At the r²SCAN level, CaSnF4 (No. 123) shows a volume of 15 Å3/atom.
At the r2SCAN+rVV10 level, Sn(SeO3)2 (No. 14) shows a volume of 15 Å3/atom.
At the r²SCAN level, VSi (No. 198) shows a volume of 13 Å3/atom.
At the r²SCAN level, MnNi7As2 (No. 139) shows a volume of 12 Å3/atom.
At the r²SCAN level, MgWRh2 (No. 139) shows a volume of 15 Å3/atom.
According to r2SCAN+rVV10, SrPd2P2 (I4/mmm) has a volume of 17 Å3/atom. In the lab, it shows a volume of 17.48 Å³/atom (diffraction).
At the r²SCAN level, Ba3Y4O9 (R32) shows a volume of 17 Å3/atom.
According to r²SCAN, Sc6SiS4 (No. 63) has a volume of 19 Å3/atom.
According to r²SCAN, LiSiSe2 (No. 2) has a volume of 23 Å3/atom.
At the r²SCAN level, ordered Hf0.75Zr0.25O2 (No. 3) shows a volume of 12 Å3/atom.
At the r²SCAN level, Hf6Zn6N (No. 227) shows a volume of 16 Å3/atom.
At the r²SCAN level, Sc3MnC3 (No. 63) shows a volume of 13 Å3/atom.
At the r²SCAN level, Sc2(SeO3)3 (No. 176) shows a volume of 16 Å3/atom. Experiment gives it a volume of 15.68 Å³/atom (diffraction).
According to r²SCAN, CaO2 (No. 139) has a volume of 12 Å3/atom.
According to r²SCAN, BaMg3Ge2 (No. 12) has a volume of 25 Å3/atom.
According to r²SCAN, Zr2ZnIn3 (Cmmm) has a volume of 21 Å3/atom.
At the r²SCAN level, Ti2GaGe3 (Amm2) shows a volume of 16 Å3/atom.
According to r²SCAN, CrB-type YSi (No. 63) has a volume of 22 Å3/atom.
At the r²SCAN level, Pt2HfSi (No. 63) shows a volume of 16 Å3/atom.
At the r²SCAN level, ZnBe3Te4 (No. 121) shows a volume of 24 Å3/atom.
At the r²SCAN level, zircon-type ScAsO4 (No. 141) shows a volume of 12 Å3/atom.
At the r2SCAN+rVV10 level, rocksalt YBi shows a volume of 31 Å3/atom.
According to r²SCAN, Al has a volume of 16 Å3/atom. Measurements on it find a volume of 16.41 Å³/atom (diffraction).
At the r²SCAN level, Ge(TeO3)2 (No. 14) shows a volume of 15 Å3/atom. Experimentally, it has a volume of 14.81 Å³/atom (293 K, diffraction).